amorphous In-Ga-Zn-O (In:Ga:Zn = 1:3:2), Ga atom (bonded to 4 O; 1.99 Å from the defect) at an O vacancy holding one H (charge +1; as H on metal; the missing O was bonded to 3 Ga; nearest metals Ga at 1.7 Å, Ga at 1.9 Å, Ga at 2.0 Å, Zn at 3.5 Å and Zn at 3.5 Å) by r²SCAN (remark: not checked against measurements; a learned potential made the glass; without the cell's charged background, about 0.2 eV higher per unit of positive charge; with the core hole its sign may differ) → initial-state Ga 1s binding energy relative to the average for gallium in the defect-free film 0.40 eV, change in the atom's initial-state Ga 1s binding energy on introducing the defect 0.26 eV
OH-terminated m-HfO₂(001) (7.6 bridging OH nm⁻²), C atom (in C5H7O2; bonded to H and 2 C) of reacted acetylacetone (enol) (split into C5H7O2 (on Hf) and H (on O)), 0.95 nm⁻² coverage by r2SCAN ΔSCF on r2SCAN+rVV10 geometries (remark: its lab check passed, but had no case like this; other products may be lower) → C 1s core-level binding energy (CLBE, from the surface's pre-adsorption vacuum level, aligned to one measured peak) 289.06 eV
Pd₅AgP (palladium silver phosphide) (P4/mmm, #123), (110)-oriented single crystal, current direction [11̄0], completely diffuse boundary scattering at the surfaces by r2SCAN + a Boltzmann size-effect model (remark: not checked against measurements; its bulk resistivity comes from a calculation that missed its lab check) → square-wire resistivity at 295 K and 5 nm linewidth 36.1 micro-ohm cm, square-wire resistivity at 295 K and 10 nm linewidth 22.6 micro-ohm cm, square-wire resistivity at 295 K and 20 nm linewidth 15.6 micro-ohm cm
a-InGaZnO₄ obtained at a quenching rate of 270 K ps⁻¹, Ga atom (with a share of the trapped electrons; neighbours O at 1.86, 1.91 and 2.17 Å; nearest metal Ga at 2.53 Å; 2.53 Å from the defect) at interstitial H (charge -1; as a hydroxyl; nearest metals Zn at 2.4 Å, Zn at 2.5 Å, Ga at 2.5 Å, Zn at 2.9 Å and Zn at 3.1 Å) by LAK on r2SCAN geometries (remark: such values missed their lab check; a learned potential made the glass; metals trap two of the electrons, and in HSE06 such forms are almost never as stable as charge +1) → ⁷¹Ga quadrupolar coupling constant C_Q 37.7 MHz, EFG asymmetry parameter η 0.84
gas-phase reaction [AlH2(OEt)]2 → 2 AlH2(OEt) by PBE0-D3(BJ) (remark: not checked against measurements) → enthalpy of dissociation at 298 K 247.7 kJ/mol, reaction entropy ΔS_r (298 K, 1 bar) 200 J/(mol K)
zinc blende boron nitride, Zr at the B position (Zr_B), defect charge of +1 by HSE06 (partly with r2SCAN force constants) + T-matrix (remark: not checked against measurements; the defect's scattering is probably a little low; a weak resonance can come from the cell's size; from a small supercell, whose images affect the defect strongly) → frequency of resonant phonon scattering 4.4 THz
gas-phase dissociative ionization e⁻ + PtMe(cod) → Pt(cod) + CH3⁺ + 2 e⁻, cod: 1,5-cyclooctadiene by ωB97M-V//ωB97X-D3(BJ) (remark: not checked against measurements) → thermodynamic threshold energy at 0 K 12.48 eV
the gas-phase reaction Al(dmap)I2 → Al(CH3N(CH2)CH3)I2 + CH3CHO, dmap: 1-dimethylamino-2-propoxide by transition-state theory on PBE0-D3(BJ) with Lindemann falloff (remark: the same calculation in ωB97M-V missed its lab check on main-group rates; the saddle lies below the separated products) → log₁₀ of the unimolecular rate constant k_uni (s⁻¹) at 300 °C in 100 Pa of N₂ -9.5
clean Cu(111) surface, reaction [C4H9S]* + Hf(MeCp)2Me(OMe) → Me* + [C4H9S]Hf(MeCp)2(OMe)* (Hf(MeCp)2Me(OMe) = methoxo(methyl)bis(methylcyclopentadienyl)hafnium) at a full inhibitor layer of butanethiol (bound by BuSH → C4H9S* + ½ H2; 6.1 per nm²), 1.48 nm² periodic slab model by optB88-vdW//r2SCAN+rVV10 (remark: not checked against measurements; a product has no bond to the surface, and might desorb; a surface atom is drawn up, over an unknown barrier) → ΔE_rxn (separated reactants → adsorbed products) 0.53 eV
SiH3(NMe2) adsorbed on fluorinated anatase TiO2(101), with 5.2 terminal F and 5.2 bridging F per nm², adsorbed without dissociation, 0.86/nm² by r2SCAN+rVV10 (remark: the gap nearly closes, so it's sensitive to the cell and method) → q_ads (Bader, net) 0.44 e, ΔE_vac on adsorption -1.32 eV, adsorbate spin magnetic moment from Hirshfeld partitioning (absolute value) 0.41 Bohr magnetons
gas-phase reaction GaCl(NH2)2 → Ga(NH2)2 + Cl by a collision-limit estimate on r2SCAN-D4//PBE0-D3(BJ) (remark: not checked against measurements) → common logarithm of an upper bound on the high-pressure-limit rate constant in s⁻¹ at 200 °C -31.6, common logarithm of an upper bound on the high-pressure-limit rate constant in s⁻¹ at 300 °C -23.2, common logarithm of an upper bound on the high-pressure-limit rate constant in s⁻¹ at 400 °C -17.4
gas-phase ion-pair formation e⁻ + BF3(OMe2) → BF3⁻ + Me2O⁺ + e⁻ by CCSD(T)//ωB97X-D3(BJ) (remark: not checked against measurements) → thermodynamic threshold energy at 0 K 11.17 eV
SiHN(CH₃)₂* → SiN(CH₃)₂* + H* on the Si/Ti-terminated C54-TiSi₂(131) surface (lattice parameters a < b < c) by harmonic transition-state theory on optB88-vdW//rev-vdW-DF2 (remark: the same calculation in rev-vdW-DF2 missed its lab check on barriers) → log10 of the forward rate coefficient in s⁻¹ at 200 °C 9.4, log10 of the forward rate coefficient in s⁻¹ at 300 °C 10.2, log10 of the forward rate coefficient in s⁻¹ at 400 °C 10.7, base-10 logarithm of the per-site reverse rate constant in s⁻¹ at 300 °C and unit coverages 9.4
tetragonal Hf₀.₅Zr₀.₅O₂:In,Nb (P42/nmc, 12.5% In and 12.5% Nb relative to all cations), zero stress, one Hf₁₂Zr₁₂In₄Nb₄O₆₄ special quasirandom structure (SQS) by r2SCAN+rVV10 → effective coordination number of indium 6.0, mean In bond length 2.176 Å, effective coordination number of hafnium 6.4, mean Hf bond length 2.130 Å, effective coordination number of zirconium 6.4, mean Zr bond length 2.140 Å
SiH₃-covered Ru(0001), periodic surface cell of 1.02 square nanometres by rev-vdW-DF2 (remark: a forced packing, past saturation) → work function of the adsorbate-covered surface at 7.9 per nm² 4.61 eV, q_Bader per adsorbate (average, 7.9 nm⁻²) 0.18 e
loss of iodine from SiI₃OCH(CH₂N(CH₃)₂)(CH₃)* to form SiI₂OCH(CH₂N(CH₃)₂)(CH₃)* and I* on the Si-terminated (111) facet of NiSi₂ by RPBE//rev-vdW-DF2 (remark: not checked against measurements) → reaction energy at infinite separation of the adsorbed species -0.94 eV
[Ta(NO₂)(OH)₄(H₂O)] dissolved in water, distorted octahedral, singlet, ligand bound by 1 O; ligand, in any protonation state: nitrite by ωB97M-V/SMD//B3LYP-D4 with no outer waters → net atomic charge of tantalum from intrinsic atomic orbitals 2.00 e, total IAO charge on coordinated NO₂ -0.68 e, ⟨q_IAO⟩ of the OH ligands -0.38 e, total IAO partial charge of the H₂O ligand 0.19 e, charge of the most positive hydrogen atom in the intrinsic atomic orbital basis 0.443 e
N_O in amorphous In-Ga-Zn-O (In:Ga:Zn = 5:1:3), four-coordinate oxygen site, bonds of 2.07, 2.23 and 2.34 Å to In and 2.15 Å to Zn before the defect is introduced by HSE06 (remark: a learned potential made the glass; not checked against measurements, and a related check on crystals missed; one site in one model; may include the glass's own relaxation) → ε(+1/-1) − E_v 1.82 eV
NaGe₆As₆ (C2/m, #12), r²SCAN geometry, b < c < a setting by r2SCAN + Boltzmann transport with a constant mean free path (remark: this method missed its lab check; a component's sign depends on the scattering that is assumed; so anisotropic that a polycrystal's value can lie far from the mean) → orientationally averaged weak-field ordinary Hall coefficient at 295 K -10.5 ×10⁻¹⁰ m³/C
aqueous complexation equilibrium Cu(H₂O)₄⁺ + C₆H₅N₃ = Cu(C₆H₅N₃)(H₂O)₂⁺ + 2 H₂O, ligand, in any protonation state: benzotriazole by ωB97M-V/SMD//B3LYP-D4 with no outer waters (remark: this method missed its lab check; the method's mean absolute error on like measurements is 8.1 log units) → log stability constant (log₁₀ K) at 25 °C 4.9, standard reaction free energy ΔG° at 25 °C -28.2 kJ/mol
single H trapped at an O vacancy in amorphous In–Zn–O with an In:Zn cation ratio of 1:2, defect charge state +1, H environment: 3 bonded Zn (1.66, 1.82, 2.21 Å), nearest O (2.81 Å) by r²SCAN (remark: a learned potential made the glass; this method's wavenumbers just missed their lab check) → maximum harmonic vibrational wavenumber of H 1410 cm⁻¹, Bader charge of H -0.45 e
gas-phase dissociative electron attachment e⁻ + SiMe(NEt2) → Si(NEt2) + CH3⁻ by ωB97M-V//ωB97X-D3(BJ) (remark: not checked against measurements) → thermodynamic threshold energy at 0 K 3.11 eV
K₃Au₅In intermetallic (Imma, #74), lattice constants a < c < b by r²SCAN → cell length a 5.580 Å, unit cell dimension b 19.760 Å, c-axis length 8.477 Å [experiment: a = 5.561, b = 19.645, c = 8.502 Å (293 K, diffraction, on the paper's own axes)]
bond cleavage in CH₃CCH* yielding CH₂CCH* + H* on ε-TaN(101̄1) terminated by N atoms by RPBE//rev-vdW-DF2 → intrinsic activation energy of the surface step, from the adsorbed reactant 0.50 eV, transition-state energy referenced to the vapor-phase reactant -1.96 eV
free pair of neutral vanadium and selenium atoms, positive sign corresponds to δ+ on Se, lowest electronic state obtained by scalar-relativistic r2SCAN → electric dipole moment at an internuclear distance of 2 Å -4.62 D
Zr₂Ni₂Sn intermetallic (P4₂/mnm, #136), at the r2SCAN equilibrium geometry by LAK → G/A (ballistic) across (001) 0.347 ×10¹⁵ S/m², G/A (ballistic) across (100) 0.250 ×10¹⁵ S/m², G/A (ballistic) across (110) 0.237 ×10¹⁵ S/m², G/A (ballistic) across (101) 0.310 ×10¹⁵ S/m², G/A (ballistic) across (111) 0.295 ×10¹⁵ S/m²
gaseous bis(dimethylamino)dimethylsilane (SiMe2(NMe2)2), C atom (bonded to 3 H and Si; one of 2 alike), free molecule by r2SCAN on r2SCAN+rVV10 geometries → ground-state QTAIM charge of C -0.73 e, net Bader charge of the core-ionized carbon atom, core-hole charge included -1.38 e
Nb (single atom) / free-standing 1L h-BN with one V_N by RPBE on r2SCAN+rVV10 geometries (remark: the same calculation in r2SCAN+rVV10 missed its lab check; a lower state that displaces an atom of the sheet isn't counted) → E_b at the lowest-energy site, relative to the free atom (positive = bound) 3.47 eV, most favorable site energy, adatom on the perfect sheet as reference -3.00 eV
BiReO₄ (bismuth rhenium oxide) (Cmcm, #63), DFT-r2SCAN optimised structure, a_0 < c_0 < b_0 by r2SCAN + spin-orbit coupling → product of bulk resistivity and electron mean free path for current along a, with constant mean free path 13.9 ×10⁻¹⁶ Ω m², b-axis ρ₀λ figure of merit in the constant-mean-free-path approximation 411 ×10⁻¹⁶ Ω m², c-axis ρ₀λ figure of merit in the constant-mean-free-path approximation 22.5 ×10⁻¹⁶ Ω m², ρ·λ (constant-MFP model, with ρ taken as 3/Tr σ) 25.3 ×10⁻¹⁶ Ω m²
*CH₃CCH₃ + *O → *CH₃CCH₂ + *OH on W(110) by optB88-vdW//rev-vdW-DF2 (remark: the same calculation in rev-vdW-DF2 missed its lab check) → activation barrier from reactants adsorbed at infinite separation 1.23 eV
monoclinic (P21/c) Hf0.5Zr0.5O2 with B on 12.5% of the cation sites and compensating vacancies on 3.12% of the O sites, stress-free, one quasi-random Hf14Zr14B4O62 cell by HSE06 on r2SCAN+rVV10 geometries (remark: not checked against measurements) → calculated electronic band gap (counting any defect levels) 5.38 eV
0.25 ML O(fcc)/Ir(111)-(2×2), surface O atom (bonded to Ir, and to C of the adsorbate; 0.8 Å above the adsorbate-free surface's top heavy atom) beside intact adsorbed CoCp(CO)2, 0.98 nm⁻² coverage by RPBE ΔSCF on r2SCAN+rVV10 geometries (remark: its lab check passed, but had no case like this; partly dissociated, with a bond stretched by over 18%; at best metastable, as a reacted form is lower; a bond of the surface opens) → E_B(O 1s) (E_F = 0, calibrated to one experimental line) 530.30 eV